Calculated properties

Calculations on AlIn₃Sb₄ in Pm with LAK yield an atomic volume of 35.7 Å³/atom.

Calculations on InSi₂TaO₈ in I4̄m2 with DFT-PBE yield an atomic volume of 11.0 Å³/atom.

Calculations on AlB₅N₄P₂ in P3m1 with PBE+D3(BJ) yield an atomic volume of 10.5 Å³/atom.

Calculations on Zn₃SeTe₂ in P3̄m1 with DFT-PBE yield an atomic volume of 22.5 Å³/atom.

Calculations on TlAuAsCl in P3m1 (at 4 GPa) with rev-vdW-DF2 yield an atomic volume of 26.8 Å³/atom.

Calculations on NbCrCSi in R3m (-1.6% biaxial strain in the (0001) plane) with DFT-PBEsol yield an atomic volume of 12.0 Å³/atom.

Calculations on AlN (aluminum nitride) in Fm3̄m (-2% biaxial strain in the (111) plane) with MACE-MPA-0 (machine-learned potential) yield an atomic volume of 8.0 Å³/atom. When unstrained AlN (P63mc) is measured, the volume is 10.43 Å³/atom (diffraction).

Calculations on ZnO (zinc oxide) in F4̄3m (-0.8% uniaxial strain along [111]) with DFT-PBE yield an atomic volume of 12.3 Å³/atom. Measurements on unstrained ZnO (P63mc) find a volume of 11.90 Å³/atom (293 K, diffraction).

With DFT-PBE, we obtain for B1 tantalum carbide an atomic volume of 11.3 Å³/atom. As measured, it has a volume of 11.04 Å³/atom (diffraction).

Calculations on SnGe9 in Imm2 (+1.5% uniaxial strain along [100]) with GFN1-xTB (tight binding) yield an atomic volume of 25.1 Å³/atom.

Calculations on GaSc₃N₄ in R3̄m with DFT-PBE yield an atomic volume of 11.1 Å³/atom.

With SevenNet-0 (machine-learned potential), we obtain for Fe₂LaP₂ in I4/mmm an atomic volume of 15.9 Å³/atom.

Calculations on SnSiGe₂ in R3m (-0.5% biaxial strain in the (10-10) plane) with PET-OMat-S (machine-learned potential) yield an atomic volume of 25.6 Å³/atom.

With DFT-PBEsol, we obtain for ReGa3 in P42/mnm an atomic volume of 18.3 Å³/atom.

Calculations on NiRu₂PtSi₄ in Pm with DFT-PBEsol yield an atomic volume of 13.3 Å³/atom.

Calculations on Ga₂NAs in P3m1 (+1.2% biaxial strain in the (0001) plane) with DFT-PBEsol yield an atomic volume of 16.9 Å³/atom.

Calculations on Sn2Ge2SeSTe2 in Pm (-1.5% biaxial strain in the (001) plane) with rev-vdW-DF2 yield an atomic volume of 27.0 Å³/atom.

With DFT-PBE, we obtain for VHf₂CN₂ in P3m1 an atomic volume of 11.0 Å³/atom.

Calculations on TaNb3N4 in P3m1 (at 6 GPa) with PET-OMAD-S (machine-learned potential) yield an atomic volume of 10.4 Å³/atom.

Calculations on Au (gold) in Im3̄m with vdW-DF-cx yield an atomic volume of 17.2 Å³/atom. Measurements on Au (Fm-3m) find a volume of 16.96 Å³/atom (diffraction).

With MACE-MPA-0+D3(BJ) (machine-learned potential), we obtain for moschelite (mercurous iodide) (+1.5% uniaxial strain along [100]) an atomic volume of 36.3 Å³/atom. When unstrained HgI (I4/mmm) is measured, the volume is 34.92 Å³/atom (150 K, diffraction).

With PBE+D3(BJ), we obtain for Ga₅PAsSb₃ in R3m an atomic volume of 26.1 Å³/atom.

Calculations on NiPtCoFe in Pmmm (-1% biaxial strain in the (001) plane) with PET-OMat-S (machine-learned potential) yield an atomic volume of 12.3 Å³/atom.

With DFT (LDA), we obtain for Sn₂ZrGeO₈ in Cmm2 an atomic volume of 11.3 Å³/atom.

Calculations on PdLaKO₃ in C2/m (-1.6% biaxial strain in the (010) plane) with DFT-PBE yield an atomic volume of 16.1 Å³/atom. Experimentally, unstrained PdLaKO3 (C2/m) has a volume of 15.97 Å³/atom (294 K, diffraction).

With CHGNet 0.3.0 (machine-learned potential), we obtain for VCaO₂Se in Amm2 an atomic volume of 16.4 Å³/atom.

With PET-OMAD-S (machine-learned potential), we obtain for Sn₃Ag₂Au₃Pt₄ in P3̄m1 (at 6 GPa) an atomic volume of 16.7 Å³/atom.

With PBE+D3(BJ), we obtain for InGaPBi in R3m an atomic volume of 28.8 Å³/atom.

Calculations on ScNbO₄ (scandium niobate) in P4̄m2 (at 3 GPa) with DFT-PBEsol yield an atomic volume of 10.2 Å³/atom.

With DFT-PBE, we obtain for NbTaSe₈ in P422 an atomic volume of 23.3 Å³/atom.

Calculations on Sn₂CuNi₃ in P6̄m2 with DFT-PBE yield an atomic volume of 14.5 Å³/atom.

Calculations on CSi₂ in P3̄m1 with PET-OMat-S (machine-learned potential) yield an atomic volume of 15.3 Å³/atom.